K2V5O13 [C2] by r²SCAN+U -> volume 19.3 Å³/atom
YBr [C2/m] by r²SCAN+D4 -> volume 29.0 Å³/atom
GdNiIn [P$\bar{6}$2m, #189] by DFT-r2SCAN -> volume 20.4 Å³/atom
Cs$_{10}$Ag$_{5}$F$_{16}$ [I4/m, #87] by DFT-r2SCAN -> volume 23.2 Å³/atom
BaAg$_{2}$F$_{8}$ [I422, #97] by DFT-r2SCAN -> volume 17.6 Å³/atom
PaPtSi [P6$_{3}$/mmc, #194] by DFT-r2SCAN -> volume 19.8 Å³/atom
Sr$_{2}$Ni$_{2}$GeN [Immm, #71] by DFT-r2SCAN -> volume 19.1 Å³/atom
TlCuF$_{6}$ [R$\bar{3}$, #148] by DFT-r2SCAN -> volume 12.9 Å³/atom
TiMn$_{4}$Co$_{10}$Ge$_{5}$ [I4/m, #87] by DFT-r2SCAN -> volume 11.7 Å³/atom
TlCoO$_{2}$ [I$\bar{4}$2d, #122] by r²SCAN+U -> volume 15.7 Å³/atom
Pd$_{2}$Sn$_{3}$Sb [R3m, #160] by DFT-r2SCAN -> volume 23.0 Å³/atom
LiH2PO4 [P42cm] by r²SCAN+D4 -> volume 9.7 Å³/atom; vs experimental value: LiH2PO4 (Pna21): volume = 10.29 Å³/atom (diffraction)
Hg3Mn2Se5 [I-4m2] by r²SCAN+rVV10 -> volume 27.1 Å³/atom
FeTiGeO$_{5}$ [Cc, #9] by r²SCAN+U -> volume 12.2 Å³/atom
GeH$_{2}$Br$_{2}$ [P2$_{1}$, #4] by r²SCAN+D4 -> volume 22.5 Å³/atom
BiPtS [C2/c] by r²SCAN+rVV10 -> volume 24.1 Å³/atom
Ba(OH)Cl·2H$_{2}$O [P4/nmm, #129] by DFT-PBEsol -> volume 11.7 Å³/atom
GdYI5Br [P1] by r²SCAN+rVV10 -> volume 41.5 Å³/atom
RbGe$_{2}$Br$_{5}$ [Ama2, #40] by r²SCAN+rVV10 -> volume 31.7 Å³/atom
Tl$_{2}$CuNiCl$_{6}$ [I4/m, #87] by r²SCAN+U -> volume 23.5 Å³/atom
TiNi$_{2}$ZnSb$_{2}$ [P$\bar{4}$m2, #115] by DFT-PBE -> volume 17.6 Å³/atom
KLi$_{4}$Br$_{5}$ [P2$_{1}$, #4] by r²SCAN+rVV10 -> volume 27.6 Å³/atom
CuCr$_{2}$Se$_{3}$Br [R$\bar{3}$m, #166] by DFT-r2SCAN -> volume 21.0 Å³/atom
Sc2Ir2In [P4/mbm] by DFT-r2SCAN -> volume 18.4 Å³/atom
NaVTeO6 [P1], no spin by DFT-r2SCAN -> volume 14.0 Å³/atom
Tl$_{2}$HgHfSe$_{4}$ [I$\bar{4}$2m, #121] by r²SCAN+rVV10 -> volume 27.7 Å³/atom
Ba$_{3}$Nb$_{2}$O$_{8}$ [C2/m, #12] by DFT-r2SCAN -> volume 16.2 Å³/atom; vs experimental value: Ba3Nb2O8 (R-3m): volume = 17.29 Å³/atom (diffraction)
CaPt3Be2 [P6/mmm] by DFT-r2SCAN -> volume 15.0 Å³/atom
Mg2TaVIr4 [R-3m] by DFT-PBE -> volume 15.1 Å³/atom
Ca$_{5}$Ti$_{3}$F$_{16}$ [R$\bar{3}$m, #166] by DFT-r2SCAN -> volume 12.6 Å³/atom
Li$_{4}$Cu$_{2}$Te$_{3}$ [I4/mmm, #139] by DFT-PBE -> volume 21.5 Å³/atom
KSrTaO$_{4}$ [Cmcm, #63] by DFT-r2SCAN -> volume 14.6 Å³/atom